| Formula | Symmetry | observed | Functional | V/N [A^3/atom] |
|---|---|---|---|---|
| ScAlTiO5 (scandium aluminum titanium oxide) | #62 | - | DFT (r2SCAN) | 11.3 |
| Hf2Ti6MnB18 (hafnium titanium manganese boride) | #166 | - | DFT (r2SCAN) | 8.8 |
| Sc2Ir5SnB2 (scandium iridium tin boride) | #127 | - | DFT (r2SCAN) | 14.1 |
| GdZrO4 (gadolinium zirconium oxide) | #2 | - | DFT (r2SCAN) | 13.9 |
| V5Si4O13F2 | #1 | - | r2SCAN+rVV10 | 11.5 |
| ZnMo2O7 (zinc molybdenum oxide) | #5 | - | DFT (r2SCAN) | 12.7 |
| Al4GeO8 | #115 | - | hybrid DFT (HSE06) | 9.2 |
| Li13Ti15C135 (lithium titanium carbide) | #65 | - | DFT (r2SCAN) | 9.3 |
| SiS2-type BeCl2 | - | volume 22.58 Å³/atom (diffraction) | optB86b-vdW | 21.8 |
| BaMg2In2N4 (barium magnesium indium nitride) | #12 | - | DFT (r2SCAN) | 15.5 |
| LaScHfO5 (lanthanum scandium hafnium oxide) | #70 | - | DFT (r2SCAN) | 13.5 |
| Hf3TiN (hafnium titanium nitride) | #12 | - | DFT (r2SCAN) | 17.6 |